CaCu5-type LaCu5 [P6/mmm] | r2SCAN meta-GGA | cell length a: 5.145 angstrom | unit-cell parameter c: 4.076 angstrom | mass per unit volume: 8.115 g/cc | avg. NN distance rNN: 2.596 angstrom | mean interatomic distance between copper and its 6 nearest neighbouring atoms: 2.532 angstrom; vs measured: a = 5.17, c = 4.12 Å (Zn5Ca type)
SnCdLi2 [#225] | DFT-LDA (remark: doubtful) | average DOS within approximately ±0.4 eV of the Fermi level: 0.243 states/eV per atom
Al2SeS [#187], neutral missing aluminum atom (next to 1 Al and 3 S), +1.5% biaxial epitaxial strain on (0001) (ordered-phase indexing), 32-atom simulation cell | SCAN | highest spin moment of any atom: 0.066 Bohr magnetons
Sn3S4Se2 [#12], 2D slab, 1L | rVV10 (remark: doubtful: it includes the strain energy of another functional's geometry) | ΔEf: -0.33 eV/atom
Pb2SSe [#129], (100) surface plane, t_film = 8.6 Å | PW91 | calculated minimum direct band gap: 1.143 eV; vs measured: bulk PbS0.5Se0.5 (alloy, Fm-3m): band gap 0.33 eV (300 K)
SnSb2S2Te2 [#160], phosphorus on the tellurium site (3-fold site), 1-in-8 replacement | PET-MAD-S 1.6 (machine-learned potential) (remark: doubtful: it includes the strain energy of another functional's geometry) | substitution energy: 0.51 eV
Bi3Sb3Se4Te5 [#8] | MACE-MPA-0+D3(BJ) (machine-learned potential) | ΔEf: -0.29 eV/atom
GaAl2Sb3 [P3m1], (11-20) surface, 6.6 Å film | DFT-LDA (remark: doubtful: the gap is so narrow that the bands may be crossed or inverted) | calculated energy band gap: 0.09 eV
3R-niobium disulfide [#160], 2D slab, number of layers: 2 | optB88-vdW | average DOS within approximately ±0.2 eV of the Fermi level: 0.961 states/eV per atom
ZnAgPt2 [#123] | DFT (PBEsol) | average DOS within approximately ±0.4 eV of the Fermi level: 0.373 states/eV per atom
AgCr2Te4 [#141], bismuth on the silver site, 1-in-4 replacement | DFT (PBEsol) | substitution energy: 0.74 eV
α-tin [#227], (110) surface plane, H-passivated thin film, t = 18.8 Å | r2SCAN meta-GGA | work function: 4.60 eV
AlInSc6N8 [#47], carbon on the nitrogen site (next to 1 Al and 5 Sc), 12.5% C doping | DFT (PBE) (remark: doubtful) | total spin moment per cell: 0.105 Bohr magnetons | highest spin moment of any atom: 0.031 Bohr magnetons
W3V [#65] | r2SCAN meta-GGA | ΔEf: -0.06 eV/atom
TiGeSi [#15], (100) surface plane, t_film = 4.2 Å | DFT (PBEsol) | average DOS within approximately ±0.2 eV of the Fermi level: 0.666 states/eV per atom
CuAgLa2Sb4 [#115], neutral missing copper atom, vs. pure elements, 32 atoms/cell | DFT (PBE) | ΔEf: 0.55 eV
Re4Y2SiGeC2 [#38] | revPBE | cell volume per atom: 16.2 A^3/atom
MoP [P3m1], As substituting for P, 1 in 18 | DFT (PBE) | substitution energy: 1.03 eV
Al5Mo [#182], (10-10) surface plane, t_film = 12.7 Å | DFT-LDA | work function: 4.05 eV
InGa2As3 [Imm2], (010) surface, 18.7 Å film | DFT (PBE) | CBM depth below vacuum: 4.42 eV
LaBa2TaO6 [C2/m], (010) surface, 9.1 Å film | PW91 | calculated energy band gap: 2.34 eV
GeCr2SiTe6 [#146], 2D slab, 1L | rVV10 | ionization potential (IP): 5.10 eV
InScN2 [#166], (11-20) surface plane, t_film = 9.9 Å | DFT (PBEsol) | ionization potential (IP): 4.33 eV
Fe2B (diiron boride) [#140], (101) surface plane, t_film = 4.7 Å | DFT-LDA | work function: 4.85 eV; vs measured: Fe2B (I4/mcm): work function 3.3 eV
YScSi2O7 [#5], neutral missing silicon atom, vs. pure elements, 33 atoms/cell | DFT (PBE) | ΔEf: 15.02 eV
Mg2ZnO3 [P-3m1], In substituting for Mg, 1 in 8 | r2SCAN meta-GGA | calculated width of the largest electronic gap close to EF: 2.883 eV | calculated ε(lowest unoccupied) − ε(highest occupied): 0.000 eV
Zr2SrBaO6 [#123] | DFT (PBE) | cell length a: 4.202 angstrom | unit-cell parameter c: 8.403 angstrom | mass per unit volume: 5.635 g/cc | avg. NN distance rNN: 2.265 angstrom | mean interatomic distance between strontium and its 12 nearest neighbouring atoms: 2.944 angstrom
B20 AlPt [#198], (110) surface plane, t_film = 6.9 Å | DFT (PBEsol) | avg. NN distance rNN: 2.501 angstrom | film thickness (nucleus to nucleus): 6.084 angstrom | minimum atomic pair distance r_min: 2.491 angstrom
Si7C [#215], boron on the carbon site, 1-in-4 replacement | DFT (PBEsol) (remark: doubtful: it includes the strain energy of another functional's geometry) | substitution energy: -0.79 eV
ZnMgO2 [#166], neutral hydrogen in an interstitial position, supercell of 28 atoms | DFT (PBEsol) | largest host-atom relaxation distance: 0.226 angstrom
clinopyroxene CoCaSi2O6 | PBE+U (remark: doubtful: the run may have ended in a false, metastable or unconverged electronic or spin state) | calculated energy band gap: 0.15 eV
WTaO4 [#65], chlorine on the oxygen site (next to 1 Ta and 2 W), 25% Cl doping | DFT (PBEsol) | average DOS within approximately ±0.4 eV of the Fermi level: 0.392 states/eV per atom